Computed values

Formula; Space group; System; Functional; Result; experimental value
Ga₃Rh(NO₂)₄(NO₃)₁₆; P1; -; r²SCAN+rVV10; "calculated density 2.53 g/cm3; energy above the convex hull of competing phases 4 meV atom⁻¹; atomization energy per atom 3.81 eV atom⁻¹"; -
Ga₂Se₅; C2/m; -; r²SCAN+D4; computed smallest direct band-gap energy Eg,dir 1.78 eV; -
V₁₀Ge₃Si₃; Fmm2; -; r2SCAN meta-GGA; "rigidity modulus 123 GPa; E-modulus 292 GPa"; -
Ca₄Sn₂O; I4₁/amd; -; r²SCAN+rVV10; net magnetic moment μ 0.00 μB per atom; -
BaCu₂O₂; I4₁/amd; -; a search for surface states (r²SCAN); "computed extent of unoccupied surface states into the band gap 0.23 eV; computed extent of occupied surface states into the band gap 0.03 eV; computed energy range of the band gap covered by surface states 0.26 eV"; -
Ni₇Ru; Fm3̄m; -; r2SCAN meta-GGA; "site magnetic moment (max.) 1.49 μ_B; magnetic polarization J 0.95 T; Fermi-level spin polarization magnitude 63 %; energy of the lowest non-ferromagnetic order relative to the ferromagnetic state 62 meV per magnetic atom"; -
Cu₇Ag; Pmmm; (001) facet; r2SCAN meta-GGA; electron work function 4.29 eV; -
Ru2MoAl; Fm-3m; -; r2SCAN meta-GGA; bulk modulus B0 260 GPa; -
petedunnite (CaZnSi2O6); C2/c; ion: Mn2+; a hybrid's calculation of manganese's light (HSE06 ΔSCF on r²SCAN+U's structure, scaled to measurement); Eem(Mn²⁺) 1.75 eV; -
Ga₇Sn₈MoF₄₀; P1̄; -; r2SCAN meta-GGA; average volume per atom 14.1 Å³ per atom; -
Ca₃MoO₆; P2₁/c; -; HSE06 hybrid DFT; computed band-gap energy 3.89 eV; -
Yb3Ge5; P-62m; (21-31) surface; r2SCAN meta-GGA; surface energy γ 0.94 J/m2; -
Rb₇Na₄La₄AuF₂₄; P1; non-spin-polarized; r²SCAN+U; average volume per atom 18.6 Å³ per atom; -
α-AgSbS2; C2/c; -; DD-r²SCANH with spin-orbit coupling; computed band-gap energy 2.03 eV; band gap 1.7 eV (miargyrite)
ScAgZn₄; F4̄3m; V_Zn× defect, Zn-rich conditions; r2SCAN meta-GGA; energy of formation 0.52 eV; -
PdGeSb; P2₁/c; -; r2SCAN meta-GGA; "calculated density 8.13 g/cm3; energy above the convex hull of competing phases 34 meV atom⁻¹; atomization energy per atom 3.79 eV atom⁻¹; Fermi-level density of states 0.12 per eV per atom"; -
Rh₂Bi₃; P6₃/mmc; (0001) facet; BEEF-vdW, on RPBE's structures; "E_ads(H) from BEEF-vdW -0.03 eV; BEEF-vdW adsorption energy of OOH 3.56 eV; hydrogen adsorption energy minus OOH adsorption energy calculated with the BEEF-vdW functional -3.58 eV"; -
Ag₁₆Sn₇TcTe₈S₁₆; Fmm2; -; r²SCAN+rVV10; computed band-gap energy 0.41 eV; -
Be16GeSi15As32; I-4; -; r²SCANh; "computed fundamental gap including spin–orbit effects 1.69 eV; calculated density 4.17 g/cm3; energy above the convex hull of competing phases 0 meV atom⁻¹"; -
BaAl₂Ti₂O₈; P3̄; -; r2SCAN meta-GGA; formation enthalpy -3.30 eV atom⁻¹; -
Li3CuO3; P42/mnm; -; r²SCAN+U; net magnetic moment μ 0.00 μB per atom; -
GeSi₃; P4̄m2; -; r2SCAN meta-GGA; formation enthalpy 0.01 eV atom⁻¹; -
tetragonal BiOCl; P4/nmm; -; r²SCAN+rVV10; average volume per atom 18.6 Å³ per atom; volume 18.49 Å³/atom (293 K, diffraction)
CuV3O8; C2/m; -; r²SCAN+rVV10; average volume per atom 11.8 Å³ per atom; -
α-BaZn₂As₂; Pnma; start: r²SCAN; G₀W₀@r²SCAN; "minimum direct G0W0 band gap (r2SCAN starting point) 0.88 eV; Eg,dir − Eg (G0W0 on r2SCAN) 0.00 eV"; -
Mo₅Cr₄; I4/mmm; (210) facet, non-spin-polarized; DFT-LDA; electron work function 4.45 eV; -
HfCu; P4/nmm; no spin; r²SCAN+rVV10; "rigidity modulus 60.1 GPa; E-modulus 158 GPa"; -
half-Heusler TaRuSb; -; -; r²SCAN+rVV10; bulk modulus B0 197 GPa; -
Ba24TiSi7O40; I-4m2; -; r2SCAN meta-GGA; "Debye velocity vD 2.94 km/s; highest acoustic velocity v_max over all propagation directions 5.14 km/s; minimum acoustic velocity v_min over all propagation directions 2.31 km/s; longitudinal acoustic impedance of the polycrystalline aggregate 27.9 MRayl; Cahill minimum thermal conductivity κ_min at 300 K 0.79 W/(m·K)"; -
Zr5N2; C2/c; (21-1) surface; r2SCAN meta-GGA; electron work function 3.10 eV; -
Mg₃₂C₁₅P; Im3̄m; -; r²SCANh; average volume per atom 13.6 Å³ per atom; -
Ca2SiS4; Pnma; -; r²SCAN+rVV10; formation enthalpy -1.78 eV atom⁻¹; -